Simulation summary

According to GGA-PBE, YTi₄Cu₃O₁₂ (yttrium titanium copper oxide) (Im3̄, no. 204) (uniaxial [111] strain of +0.8%) has a net magnetization of 0.10 μB/atom.
According to r²SCAN, aluminum tantalate (I4̄m2, no. 119) ((001) plane strained biaxially by -1%) has an E(ε) − E(0) of 3.065 meV atom⁻¹ and an average in-plane stress (σxx + σyy)/2 (tensile > 0) of -3.936 GPa.
At the r²SCAN level, KFeRuF6 (Imma) shows a net magnetization of 0.56 μB/atom.
Experiment gives unstrained SiO2 (P3221) a volume of 12.55 Å³/atom (diffraction). At the non-SCC DFTB (tight binding) level, α-quartz silica ((0001) plane strained biaxially by -3%) shows a volume of 11.6 Å^3/atom.
At the MACE-MPA-0 (machine-learned potential) level, ZrWTi₂C₄ (zirconium tungsten titanium carbide) (R3̄m, no. 166) ((0001) plane strained biaxially by +1.5%) shows an E(ε) − E(0) of 7.082 meV atom⁻¹ and an average in-plane stress (σxx + σyy)/2 (tensile > 0) of 6.751 GPa.
At the r²SCAN level, MgSnTa₂O₈ (magnesium tin tantalum oxide) (Amm2, no. 38) ((010) in-plane biaxial strain of +1%, no out-of-plane cell relaxation) shows an average electron effective mass of 1.12 m_0.
According to GGA-PBEsol, Pd₂NCl (P4̄m2, no. 115) (in the unit cell of Pt₂NCl) has a mean nearest-neighbor separation of 2.120 Å and a ⟨dNN⟩ (Pd site, 2-fold coordination) of 2.000 Å.
According to MACE-MPA-0 (machine-learned potential), ScVB₄ (scandium vanadium boride) (Pmmm, no. 47) has a lowest Γ-point phonon frequency excluding acoustic modes (imaginary reported as negative) of 219.4 cm⁻¹.
According to r²SCAN, Sn₃Ge₅ (tin germanide) (P3m1, no. 156) (1 GPa) has a volume of 26.9 Å^3/atom.
According to MACE-MPA-0 (machine-learned potential), RuNiGeSi (Pm) has a lowest Γ-point phonon frequency excluding acoustic modes (imaginary reported as negative) of 101.1 cm⁻¹.
At the PET-OMat-S (machine-learned potential) level, the Ti-Ag-Al compound Ti₂AgAl₅ (P2, no. 3) shows a G_VRH of 29.25 GPa, a Young's modulus (Voigt–Reuss–Hill average) of 79.62 GPa, a Poisson's ratio νH in the Hill approximation of 0.361, a polycrystalline longitudinal sound velocity of 5.633 km s⁻¹, a transverse elastic wave velocity in the polycrystal of 2.626 km s⁻¹ and a θD from elastic constants of 345.3 K.
According to GGA-PBEsol, lanthanum lutetium oxide (P3m1, no. 156) (remark: doubtful) has a shortest center-to-vertex distance in the Lu coordination polyhedron of 2.117 Å.
According to DFT-LDA, sodium scandium tetrafluoride (R3̄m, no. 166) (remark: doubtful) has a directionally averaged hole effective mass (harmonic mean) of 2.389 m_0.
At the DFT-LDA level, ZrCrN2 (P4/mmm) (+0.75% biaxial strain in the (001) plane) shows a volume of 10.4 Å^3/atom.
At the GGA-PBEsol level, Mg3CdZn2Te6 (P3m1) shows a directionally averaged hole effective mass (harmonic mean) of 0.331 m_0.
When PtSe2 (P-3m1) is measured, the volume is 20.18 Å³/atom (diffraction). According to optB88-vdW, 1T-PtSe2 (P-3m1) (remark: doubtful: it relaxed to a cell whose proportions differ from the given one's by over 8%) has a volume of 22.1 Å^3/atom.